DFT results

DFT-r2SCAN run on C49 HfSi2 in Cmcm, neutral Si vacancy (next to 6 Hf and 2 Si), 30-atom cell finished: density of states within about 0.4 eV of the Fermi energy = 0.220 states/eV per atom
DFT-PBE run on stannite Cu2MnSnS4 in I-42m finished: density of states within about 0.4 eV of the Fermi energy = 0.171 states/eV per atom, DOS spin polarization near EF = 12.55 %, max. atomic spin moment ms = 3.934 μ_B; vs experiment: ordered moment 4.28 μB (for Mn, at 2 K, by neutron diffraction, on a single crystal)
vdW-DF run on MoNbSe4 in P-6m2, chlorine on the selenium site (next to 3 Nb), Cl doping level: 25% (remark: doubtful: the average over energy may be far from the value at the Fermi level itself, and can even change the other way) finished: density of states within about 0.4 eV of the Fermi energy = 0.041 states/eV per atom
DFT-PBE run on dyscrasite (Ag3Sb) in Pmm2, neutral vacancy on the antimony sublattice, 32 atoms/cell finished: density of states within about 0.4 eV of the Fermi energy = 0.328 states/eV per atom
DFT-PBE run on Li3Ti8O16 in P-4m2, neutral nitrogen in an interstitial position, 27 atoms/cell (remark: doubtful) finished: density of states within about 0.4 eV of the Fermi energy = 0.244 states/eV per atom
DFT-PBEsol run on CrPAs in C2/m finished: density of states within about 0.4 eV of the Fermi energy = 0.367 states/eV per atom
DFT-PBEsol run on Si3CGe2 in I-4m2, phosphorus on the carbon site, sublattice concentration 1/5 finished: density of states within about 0.4 eV of the Fermi energy = 0.159 states/eV per atom
DFT-PBE run on La2AgCuSb4 in P-4m2 finished: density of states within about 0.4 eV of the Fermi energy = 0.287 states/eV per atom
DFT-r2SCAN run on Hf2TaNbN4 in P3m1, neutral Nb vacancy, 32-atom cell finished: density of states within about 0.4 eV of the Fermi energy = 0.290 states/eV per atom
DFT-PBE run on Ru2RhPt in Pmm2, gold on the ruthenium site (next to 2 Pt, 4 Rh and 6 Ru), Au doping level: 6.25% finished: density of states within about 0.4 eV of the Fermi energy = 1.252 states/eV per atom
PW91 run on full-Heusler TiCo2Sn finished: density of states within about 0.4 eV of the Fermi energy = 0.469 states/eV per atom, max. atomic spin moment ms = 1.017 μ_B; vs experiment: ordered moment 1.03 μB (for Co, Moment per Co)
DFT-r2SCAN run on Zr2Ga in I4/mcm, neutral Zr-on-Ga antisite, 24-atom cell finished: density of states within about 0.4 eV of the Fermi energy = 0.834 states/eV per atom
PBE+D3(BJ) run on TlAg3 in Fm-3m (remark: doubtful) finished: density of states within about 0.4 eV of the Fermi energy = 0.276 states/eV per atom
DFT (LDA) run on MgAg3 in I4/mmm finished: density of states within about 0.4 eV of the Fermi energy = 0.278 states/eV per atom
DFT-PBEsol run on Sn2SiGe3 in P3m1, In substituting for Sn (next to 3 Ge and 1 Si), 1 in 8 finished: density of states within about 0.4 eV of the Fermi energy = 0.149 states/eV per atom
WC run on Ti2NbTa2C5 in R3m finished: density of states within about 0.4 eV of the Fermi energy = 0.300 states/eV per atom
LAK run on ScVSi2S2 in P4mm, chromium on the vanadium site, sublattice concentration 1/4 finished: density of states within about 0.4 eV of the Fermi energy = 0.286 states/eV per atom, DOS spin polarization near EF = 26.85 %, net μ_spin per cell = 4.582 μ_B, max. atomic spin moment ms = 2.840 μ_B
r²SCAN+D4 run on LiAlSi in P4/nmm, neutral antisite lithium on the silicon sublattice, 24 atoms/cell finished: density of states within about 0.4 eV of the Fermi energy = 0.189 states/eV per atom
DFT-PBEsol run on NiPtAs4 in P21/c finished: density of states within about 0.4 eV of the Fermi energy = 0.201 states/eV per atom
DFT-PBEsol run on WC-type niobium mononitride finished: density of states within about 0.4 eV of the Fermi energy = 0.157 states/eV per atom
DFT-PBE run on TaSiC2 in P63mc, neutral vacancy on the carbon sublattice (next to 3 Si and 1 Ta), 32 atoms/cell finished: density of states within about 0.4 eV of the Fermi energy = 0.403 states/eV per atom
DFT-r2SCAN run on Ti3HfCN3 in P4/mmm, neutral Hf vacancy, 32-atom cell finished: density of states within about 0.4 eV of the Fermi energy = 0.317 states/eV per atom
DFT-PBE run on Zr2ScRu3P3 in Amm2 finished: density of states within about 0.4 eV of the Fermi energy = 0.531 states/eV per atom, excess enthalpy over a mechanical mixture of P-62m ScRuP and P-62m ZrRuP = 6.826 meV/atom
DFT-r2SCAN run on PtPd2 in P-3m1 (remark: doubtful) finished: density of states within about 0.4 eV of the Fermi energy = 1.489 states/eV per atom